Computed values

GeSi3 (R-3) (-0.5% strain applied along the [0001] axis) was studied in SG4, where its V/N equals 18.3 Å3/atom. InGaBr6 (C2) was studied in RS-DDH+SOC, where its calculated Eg^dir equals 4.379 eV. Within SevenNet-0 (machine-learned potential), InGa4N2As3 (R3m) (remark: without LO-TO splitting) is found to have a highest phonon wavenumber at q = 0 (without LO–TO splitting) of 530 1/cm. Ni3In (P63/mmc) (+4.5% (11-20) biaxial strain, out-of-plane dimension fixed) was studied in HISS (remark: doubtful), where its strain energy equals -4.719 meV/atom and its mean biaxial stress (tension positive) equals 5.515 GPa. YInGaAlP4 (Pm) was studied in LDA, where its V/N equals 23.3 Å3/atom. Pb4SnS4Se (R-3m) (+2% biaxial strain in the (0001) plane, other dimensions held) was studied in r2SCAN, where its calculated VBM–CBM gap equals 0.42 eV. Within r2SCAN, TiNb2Mn3 (P4/mmm) ([100] axis strained by +1%, remaining dimensions unchanged) is found to have a lowest zone-center optical phonon frequency (negative if imaginary) of 97.21 1/cm. Within PBEsol+SOC, Zr3Ta3SiAs2 (P-62m) is found to have a density of electronic states g(E) within roughly 0.2 eV on either side of the Fermi level of 0.828 states/eV per atom. Within PBEsol, Bi2O2S (P-3m1) (biaxial ε∥ = +1%, (0001) plane) is found to have a strain energy of 1.578 meV/atom and a mean biaxial stress (tension positive) of 1.425 GPa. C4S6 (P21/c) was studied in GW (G0W0 from HSE06), where its calculated Eg^dir equals 3.184 eV. HfPdCuIn (F-43m) (+4.5% biaxial strain in the (110) plane, other dimensions held) was studied in PBEsol, where its lowest zone-center optical phonon frequency (negative if imaginary) equals 68.26 1/cm. Ga2STe2 (Cc) was studied in PET-OMat-S (machine-learned potential), where its bulk elastic modulus equals 21 GPa. Experimentally, ZrAs (P63/mmc) at ambient pressure has a volume of 20.16 Å³/atom (diffraction). TiP-type ZrAs (at 5 GPa) was studied in r2SCAN, where its V/N equals 19.7 Å3/atom. Within PBEsol+DMFT, Mn3HgS3Te (Pmm2) (on the lattice of Mg3HgS3Te) is found to have a long-time d-shell moment in the paramagnet (maximum over sites) of 4.809 μ_B and a largest unscreened (instantaneous) d-shell local moment of 4.828 μ_B. Within r2SCAN, CdZnIn4O8 (F-43m) is found to have a lattice constant a of 9.070 Å, a mass per unit volume of 6.811 g/cm^3 and an average distance from each atom to its closest neighbor of 2.126 Å. spinel MgAl2Se4 was studied in AM05, where its heat of formation equals -0.93 eV per atom. WNi4 (R-3m) was studied in r2SCAN, where its lowest zone-center optical phonon frequency (negative if imaginary) equals 73.18 1/cm. Within r2SCAN, MgVN2 (R-3m) is found to have a heat of formation of -1.20 eV per atom. Within r2SCAN, CsRbCu2BrCl3 (Cm) (remark: without LO-TO splitting) is found to have a highest phonon wavenumber at q = 0 (without LO–TO splitting) of 237 1/cm. Within PBEsol, InPOS3 (P1) is found to have a bulk elastic modulus of 20 GPa. Within WC, TiZr (Pmma) is found to have a density of electronic states g(E) within roughly 0.2 eV on either side of the Fermi level of 1.207 states/eV per atom. Within r2SCAN, AlNbO4 (Cmmm) is found to have a heat of formation of -3.02 eV per atom. TlYTe2 (R3m) was studied in vdW-DF3-opt1, where its lowest zone-center optical phonon frequency (negative if imaginary) equals 47.81 1/cm. CuAlSeS (Pm) was studied in r2SCAN, where its mean clamped-ion dielectric constant equals 4.479 and its long-wavelength refractive index n∞ averaged over polarisation directions equals 2.116. GeSiO4 (Cmmm) (biaxial ε∥ = -2%, (001) plane) was studied in GAM, where its V/N equals 8.6 Å3/atom. TiSnS2Se2 (P-3m1) (at 6 GPa) was studied in rVV10, where its lowest zone-center optical phonon frequency (negative if imaginary) equals 46.49 1/cm. ScInAl2N4 (P2/m) (at 6 GPa) was studied in r2SCAN, where its longest Al–X distance (X = first-shell neighbor) equals 2.091 Å and its volume change equals -2.441 %. Within rev-vdW-DF2, La3PAs2 (Immm) is found to have a lowest zone-center optical phonon frequency (negative if imaginary) of 95.37 1/cm. Within MACE-MPA-0 (machine-learned potential), CrFe2Ir9 (P-3m1) is found to have a vt (polycrystal) of 3.317 km s⁻¹ and a θD from elastic constants of 453.9 K. HfZr3Ga2 (Fmm2) was studied in HSE12, where its calculated VBM–CBM gap equals 0.00 eV. Ag6Al (C2/m) was studied in MACE-MPA-0 (machine-learned potential) (remark: without LO-TO splitting), where its highest phonon wavenumber at q = 0 (without LO–TO splitting) equals 177 1/cm. ZnMgPtSb (F-43m) was studied in PET-OMAD-S (machine-learned potential), where its V/N equals 18.0 Å3/atom.